With HSE06 hybrid DFT, we obtain for LiNb3O8 [C2/c] a formation enthalpy of -2.71 eV atom⁻¹.

Calculations on CaCo2SiO6 [C2/m] with r2SCAN+rVV10 yield a formation enthalpy of -2.31 eV atom⁻¹.

With r2SCAN+U, we obtain for Ti2TaNbO8 [P1] (remark: the magnetic order is undecided) a maximum local magnetic moment of 0.68 μ_B, a net magnetization of 0.17 T and a ferromagnetic stabilization energy relative to the lowest competing magnetic order of 0.0 meV per magnetic atom.

With r2SCAN+D4 with the gap of HSE06, with independent particles, we obtain for Li4Cd2P2Se [P-3m1] a k_film(248 nm) of 2.16 and an index of refraction of the film at 248 nm of 3.19.

Calculations on MgTiVO4 [P4_122] with r2SCAN+U yield a modulus of elasticity in shear of 63 GPa and an elastic modulus (E) of 167 GPa.

With r2SCAN meta-GGA, we obtain for CrGeTaN4 [P4_122] a magnetization M of 0.00 μ_B/atom.

With r2SCAN meta-GGA, we obtain for CaAs2O6 [Pnma] a ρ of 5.11 g/cc, an E_hull (compound itself excluded from the hull) of 144 meV/atom and a cohesive energy per atom of 4.55 eV atom⁻¹.

Calculations on Bi2Te3-type In2Te3 with r2SCAN, from the optical spectrum yield a free-carrier plasma frequency ωp of 2.80 eV.

Calculations on Co2Pt3O8 [P4332] with r2SCAN meta-GGA yield a ρ of 9.10 g/cc, an E_hull (compound itself excluded from the hull) of 155 meV/atom and a cohesive energy per atom of 4.53 eV atom⁻¹.

Calculations on the (10-12) Ti5Pt3 surface [P6_3/mcm] with DFT (PBEsol) yield a surface energy γ of 2.05 J m⁻².

With r2SCAN meta-GGA, we obtain for KAl3SnBiSb3 [P3m1] a magnetization M of 0.00 μ_B/atom.

With r2SCANh, we obtain for CoBO3 [R-3c] a volume per atom of 7.7 Å³ per atom.

Calculations on SiC [P-3m1] with r2SCAN meta-GGA yield a K0 of 215 GPa. When SiC (β (cubic), F-43m) is measured, the bulk modulus is 224 GPa.

Calculations on the (100) In4AsP3 surface [Pmn2_1] with r2SCAN+rVV10 yield a surface energy γ of 0.73 J m⁻².

Calculations on Au3SbO4 [I-42m] with r2SCAN meta-GGA yield a volume per atom of 17.0 Å³ per atom.

Calculations on MgSc2O4 [Fd-3m] with r2SCAN meta-GGA yield a formation enthalpy of -3.56 eV atom⁻¹.

Calculations on Ta3CuAl2C [Fd-3m] with r2SCAN, intrinsic part, bands filled at 300 K yield a spin-Hall conductivity (SHC) at the r²SCAN level of -1386 ħ/e S/cm and a r2SCAN spin Hall conductivity with spin polarization parallel to the spin current of 0 ħ/e S/cm.

Calculations on Rb2LiAlF6 [Fm-3m] (element: Li) with PBEsol, harmonic yield a lowest zone-centre optic phonon wavenumber calculated with PBEsol (negative when imaginary) of 110 cm^-1, a highest zone-centre vibrational frequency in PBEsol neglecting LO–TO splitting of 532 cm^-1, a minimum phonon wavenumber over wave vectors that double the unit cell (DFT-PBEsol, negative when imaginary) of 18 cm^-1, a PBEsol frequency of the most unstable phonon mode (negative, or 0 if no mode is unstable) of -20 cm^-1 and an ω_max (PBEsol phonons) of 604 cm^-1.

Calculations on Ca7Bi3O2 [Cmmm] with r2SCAN, from the optical spectrum yield a free-carrier plasma frequency ωp of 2.14 eV.

With Boltzmann equation in r2SCAN, we obtain for InGa4N5 [I-4] (temperature: 300) an orientationally averaged κ_lat at 300 K from r2SCAN of 80.8 W/(m K), a lowest principal lattice thermal conductivity at 300 K from the phonon Boltzmann equation with r2SCAN force constants of 79.43 W/(m K), a max/min LTC anisotropy at 300 K (DFT-r2SCAN + BTE) of 1.03, an average phonon broadening relative to mode frequency at 300 K from the BTE with the r2SCAN functional of 0.21 % and a fractional contribution of intermode tunnelling to κph at T = 300 K from the phonon Boltzmann equation in r2SCAN of 0.13 %. When InGa4N5 (alloy, P63mc) is measured, the thermal conductivity is 4.7 W/(m K) (film, doped, 125 nm, along c, 295 K, time-domain thermoreflectance).

With r2SCAN meta-GGA, we obtain for the (111) W3Mo surface [Pm-3n] a WF of 4.27 eV.

With r2SCAN meta-GGA, we obtain for the (110) FeNiB2 surface [P2_1/m] a surface energy γ of 2.47 J m⁻².

With Meep, on r2SCAN, we obtain for Ag6SnBi [Pmm2] a 193 nm extinction ratio as a wire-grid polarizer of 7.4 dB and a 193 nm transmittance as a wire-grid polarizer of 21 %.

With r2SCAN meta-GGA, we obtain for the (213) surface of chalcopyrite ZnSnP2 [I-42d] (remark: may be polar) a surface energy γ of 0.98 J m⁻².

Calculations on Zr2AlN [P63/mmc] with r2SCAN meta-GGA yield a ρ of 5.65 g/cc, an E_hull (compound itself excluded from the hull) of 57 meV/atom, a cohesive energy per atom of 6.14 eV atom⁻¹ and a density of states at the Fermi energy of 0.37 per eV per atom.

With r2SCAN meta-GGA, we obtain for Sc3C4 [P4/m] a magnetization M of 0.00 μ_B/atom.

Calculations on CaGdCoNi3 [R3m] with phonons alone in PBEsol, with the spins held in order, at 300 K yield a resistivity due to electron-phonon scattering at 300 K of 40.62 μΩ cm and a mean free path of conduction electrons at 300 K limited by lattice vibrations alone of 3.9 nm.

With r2SCAN+U, we obtain for Ba16Mn8O25 [P2] a modulus of elasticity in shear of 34 GPa and an elastic modulus (E) of 89 GPa.

With r2SCAN+rVV10, we obtain for Sn2SiS4 [P2_1] a formation enthalpy of -0.61 eV atom⁻¹.

Calculations on NaGeTe2 [P2/m] with r2SCAN meta-GGA yield a K0 of 15 GPa.

With HSE06+D3, we obtain for WSeS [P-3m1] a computed energy gap of 1.12 eV. Experiment gives WSeS (P3m1) an optical gap of 1.89 eV (film, 1 layer, 4 K, reflectance contrast and photoluminescence).

Calculations on Hf4Ni3CuSn4 [P-43m] with r2SCAN meta-GGA yield a r2SCAN resistivity of a square wire of width 8 nm at 300 K of 45.2 μΩ cm.